compound & symmetry & system & functional & remark & result & observed \\
\hline
Cl₃CsNi & P6₃/mmc, hexagonal & - & vdW-DF2 & - & magnetic moment 0.4 μB/atom & - \\
P & - & Sb on a lattice site (SbP) in a sheet, 3.12% Sb-doped & DFT (LDA) & doubtful & electron affinity χ 4.7 eV & - \\
HfNi₂Si₂ (100) & I4/mmm, tetragonal & film 5.6 angstroms in thickness & DFT-PBEsol & - & electronic density of states near the Fermi level (within about 0.2 eV) 0.755 states/eV per atom & - \\
MgO₂Zn & P3m1, trigonal & neutral vacancy on the Zn sublattice (VZn) (site 1 of 2), 32-site supercell, all Δμ = 0 relative to the elemental phases & MACE-MPA-0+D3(BJ) (machine-learned potential) & - & ΔEf 4.7 eV & - \\
B2PAs & P-4m2 & - & HSEsol & - & computed widest DOS gap near the Fermi level EF 1.719 eV; computed E_gap (HOMO-LUMO) 1.719 eV & - \\
Li₃Mg₂ (110) & C2/m, monoclinic & film 9.1 angstroms in thickness & PET-OMat-S (machine-learned potential) & - & surface energy γ 0.6 J m-2 & - \\
CuAu-ordered AlGaN₂ & - & - & HSE06@PBE & - & computed widest DOS gap near the Fermi level EF 3.950 eV; computed E_gap (HOMO-LUMO) 3.950 eV & - \\
CuS₂Zn & P3m1, trigonal & neutral Li interstitial (Liᵢ), +2% biaxial strain in the (0001) plane, 36-atom supercell & DFT (r2SCAN) & - & electronic density of states near the Fermi level (within about 0.4 eV) 0.445 states/eV per atom & - \\
ZnSnAsSb & R3m & (11-20) surface, 4.3 Å film & BLYP & - & IP 4.6 eV & - \\
zinc-blende MgSe (110) & - & film 6.3 angstroms in thickness & PBE+D3(BJ)+SOC & - & IP 5.9 eV & - \\
hexagonal MoP & - & - & SevenNet-l3i5 (machine-learned potential) & - & cell volume per atom 15 Å³/atom & volume = 14.35 Å³/atom (diffraction) \\
O₈SiSnZn₄ & F4̄3m, cubic & H-for-O substitution (HO) (1-fold site), 1 out of 32 & DFT (r2SCAN) & - & substitution energy E_sub 4.8 eV & - \\
Cd₃HgPb₂Se₂Te₄ & Cm, monoclinic & - & LAK & - & mh* (harmonic average over directions) 0.565 m₀ & - \\
PdP2 & C2/c & (100) surface, 8.8 Å film & DFT (r2SCAN) & - & work function Φ 5.2 eV & - \\
AsB₆ & R3̄m, rhombohedral & C-for-B substitution (CB) (next to 1 As and 5 B), 4.17% C-doped & PBE+D3 & - & computed widest DOS gap near the Fermi level EF 2.456 eV; computed E_gap (HOMO-LUMO) 0.000 eV & undoped AsB6 (R-3m): band gap = 3.37 eV (294 K, photoluminescence) \\
O₂Ti & P3₁21, trigonal & P-for-O substitution (PO), 1 out of 18 & DFT (r2SCAN) & - & M_tot per cell 1 Bohr magnetons; highest spin moment of any atom 0.408 Bohr magnetons & - \\